- CdHgZn2S4 (P3m1), neutral vacancy on the sulfur sublattice (next to 3 Hg and 1 Zn), +2.4% biaxial strain in the (0001) plane, 32-atom supercell: HSE06@PBE calculated widest gap near the Fermi level 1.752 eV, calculated gap between filled and empty levels 1.752 eV
- TiN (P63/mmc), (10-10) surface, 7.6 Å film: PET-OMAD-S (machine-learned potential) surface energy 2.37 J/m2
- TiSi, slab cut parallel to the (010) plane, t ≈ 9 Å, outermost Si atoms replaced with Al: r2SCAN density of states within about 0.2 eV of the Fermi level 0.717 states/eV per atom
- Sb4Se3Te3 (Cm), freestanding sheet, number of layers: 1: HSE06@PBE calculated smallest direct gap 1.210 eV
- Cd2Zn2SeTe3 (Pmm2): PBE0@PBE calculated widest gap near the Fermi level 1.988 eV, calculated gap between filled and empty levels 1.988 eV
- InTe (I4/mcm), (101) surface plane, 10.8 Å slab: HSEsol (remark: doubtful: the gap is so narrow that the bands may be crossed or inverted) calculated smallest direct gap 0.735 eV; vs measured: bulk InTe (tetragonal TlSe-type, I4/mcm): band gap = 0.4 eV (77 K, scanning tunnelling spectroscopy)
- NbC (F-43m), antimony at the niobium position, 1 of 16 replaced: PBE substitution energy 3.35 eV
- Bi4O4TeSe (Cmmm): PBEsol volume 19.1 Å³/atom
- Ca2Pd3Ge (R-3m), Zr substituting for Ca, 25% Zr: vdW-DF-C09 density of states within about 0.4 eV of the Fermi level 0.531 states/eV per atom
- HfNb2Mo3N6 (P-62m): PBEsol longitudinal speed of sound in a polycrystal 7.888 km/s, transverse speed of sound in a polycrystal 4.517 km/s, elastic Debye temperature 684.2 K
- Cu2Sb (P4/nmm), (100) surface, 4.0 Å film: PBEsol work function 4.85 eV
- Sc4Se2TeS3, freestanding sheet: PBE (remark: doubtful) electron affinity 5.27 eV
- matteuccite (NaH3SO5): r2SCAN bulk modulus 28 GPa
- Cd2PI (P3m1), (11-20) surface plane, 4.3 Å slab: PBEsol surface energy 0.21 J/m2
- HfS2 (I-42d): HSE06@PBE calculated widest gap near the Fermi level 3.386 eV, calculated gap between filled and empty levels 3.386 eV; vs measured: HfS2 (phase not stated): band gap = 1.96 eV (single crystal, 298 K, indirect, E perpendicular to c, optical transmission)
- GeC (P-6m2), freestanding sheet, number of layers: 1: AM05 calculated smallest direct gap 2.103 eV